DFT results

formula & space group & case & method & remark & volume [Å³ per atom] & experimental value \\
\hline
CoAg$_2$Al$_2$ & Imm2, #44 & - & PBEsol & - & 14.6 & - \\
Sr$_3$Ag$_2$Zn$_2$Sb$_4$ & P$\bar{3}$m1, #164 & - & PBEsol & - & 27.2 & - \\
InSiTe3 & P-31m & - & vdW-DF2 & - & 35.9 & - \\
TaV$_4$Mo & Cmmm, #65 & - & r²SCAN+rVV10 & - & 14.4 & - \\
Ga2TeSe & P63mc & - & r²SCAN+D3(BJ) & - & 27.4 & - \\
trigonal barium silicide & P$\bar{3}$m1, #164 & - & MS-PBEl & - & 25.7 & volume = 25.20 Å³/atom (diffraction) \\
Sr$_2$Au$_3$AlPb$_4$ & P$\bar{4}$m2, #115 & - & SevenNet-l3i5 (machine-learned potential) & - & 28.5 & - \\
NiCu$_9$ & Cm, #8 & under uniaxial strain of -1% in the [001] direction & r2SCAN & - & 11.3 & - \\
molybdic anhydride & Cmcm, #63 & under uniaxial strain of +0.5% in the [010] direction & r²SCAN+rVV10 & - & 12.3 & unstrained MoO3 (Pnma): volume = 12.69 Å³/atom (diffraction) \\
Cs$_2$PbF$_2$Br$_2$Cl$_2$ & Fmmm, #69 & - & PBEsol & - & 31.0 & - \\
Sr$_3$GeS & Pm$\bar{3}$m, #221 & - & PBEsol & - & 33.9 & - \\
MgAgCl$_3$ & P2$_1$/m, #11 & - & PET-OMAD-S (machine-learned potential) & - & 23.3 & - \\
V2FeCu5 & P-4m2 & - & PBEsol & - & 11.7 & - \\
C16H10O4S10 & P-1 & at 1 GPa & r²SCAN+D3(BJ) & - & 12.4 & C16H10O4S10 (P-1) at ambient pressure: volume = 13.41 Å³/atom (110 K, diffraction) \\
AuAg$_4$CuSn$_4$ & Pm, #6 & (100) biaxial strain, ε = +1% & SevenNet-l3i5 (machine-learned potential) & - & 22.1 & - \\
GePBr & P6$_3$mc, #186 & - & rev-vdW-DF2 & - & 23.3 & - \\
WNi2Si3 & Pmc21 & +1.5% biaxial strain in the (100) plane & PET-OMAD-S (machine-learned potential) & - & 12.9 & - \\
GaAlNSb & Pmc2$_1$, #26 & - & WC & - & 18.6 & - \\
PtPd$_2$Sn & P4/mmm, #123 & - & r2SCAN & - & 16.2 & - \\
Ta$_2$Ag$_2$C & R$\bar{3}$m, #166 & - & HSE06 & - & 15.6 & - \\
CTe2 & Pbcn & - & PET-MAD-S 1.6+D3(BJ) (machine-learned potential) & - & 33.2 & - \\
TaMo$_2$W$_3$Al$_2$ & C2, #5 & - & EAM (force field) & - & 16.9 & - \\
In3S4 & C2/m & - & r2SCAN & - & 23.1 & In3S4 (Fd-3m): volume = 22.02 Å³/atom (diffraction) \\
UReB$_3$ & P6$_3$/mmc, #194 & under uniaxial strain of +1.6% in the [11$\bar{2}$0] direction & HSE06 & - & 11.2 & unstrained UReB3 (P63/mmc): volume = 11.40 Å³/atom (diffraction) \\
Lu3CP & Cmcm & - & HSE12 & - & 19.4 & - \\
CsNa$_2$TaSe$_3$S & Cm, #8 & - & WC & doubtful: it relaxed to a cell whose proportions differ from the given one's by over 8% & 30.0 & - \\
CoPdTi$_2$ & Pm, #6 & - & MACE-MPA-0 (machine-learned potential) & doubtful & 14.6 & - \\
gamma-magnesium orthogermanate & - & at 2.5 gigapascals & rigid-ion Morse (force field) & - & 10.2 & Mg2GeO4 (Fd-3m) at ambient pressure: volume = 10.01 Å³/atom (diffraction) \\
Mn$_4$FeRu$_3$Ni$_4$Ga$_4$ & P$\bar{4}$3m, #215 & under uniaxial strain of +0.75% in the [111] direction & r2SCAN & - & 12.5 & - \\
ordered Mg$_{0.5}$Hg$_{0.5}$SnSe$_2$ & Cmmm, #65 & - & r2SCAN & - & 24.7 & - \\
CuAg$_5$Sn$_2$ & Pm, #6 & - & PET-OMat-S (machine-learned potential) & - & 18.7 & - \\
In$_2$Al$_5$P$_3$As$_4$ & R3m, #160 & at 3 gigapascals & r2SCAN & - & 22.5 & - \\